DFT results

1. monoclinic CdHg$_{2}$Zn$_{3}$Se$_{6}$ (Cm): MACE-MPA-0 (machine-learned potential) cell volume per atom 27.1 Å3/atom
2. orthorhombic PtSn$_{4}$ (Ccce): SevenNet-0 (machine-learned potential) cell volume per atom 24.8 Å3/atom; vs lab value: volume = 23.39 Å³/atom (diffraction)